[DFT-PBEsol] BaCoAsO6 [P312]: calculated energy gap = 0.0 eV
[SG4] TaRuCo [P6_3/mmc, no. 194], at 6 GPa: calculated energy gap = 0.0 eV
[DFT-HSE06] CsKTe [F-43m]: calculated energy gap = 2.6 eV
[AM05] cobalt monosilicide [Pnma, no. 62]: calculated energy gap = 0.0 eV
[rev-vdW-DF2] ordered In0.6Al0.4As0.6Sb0.4 [R3m, no. 160]: calculated energy gap = 0.0 eV
[N12-SX] tricalcium tungstate [C2/m, no. 12], ε_[100] = -1.5%, uniaxial: calculated energy gap = 4.8 eV [measured: unstrained Ca3WO6 (P21/c): band gap 3.6 eV (powder, diffuse reflectance)]
[rVV10] MgPb3SnS5 [R3m, no. 160], ε_[0001] = -3.6%, uniaxial: calculated energy gap = 0.2 eV
[DD-RSH-CAM] Sn5PbSiO8 [Imm2, no. 44]: calculated energy gap = 2.6 eV
[B1WC] B5Bi2As2Sb [R3m, no. 160], (0001) in-plane biaxial strain of +2%: calculated energy gap = 1.0 eV
[r²SCAN+D3(BJ)] phosphorus(III) chloride [P-1, no. 2]: calculated energy gap = 3.8 eV
[DFT-HSE06] NbCuNi6 [Cmmm, no. 65], (001) in-plane biaxial strain of -3%: calculated energy gap = 0.0 eV
[DFT (LDA)] CsH2I [Pmmn, no. 59], (001) in-plane biaxial strain of +1.6%: calculated energy gap = 4.5 eV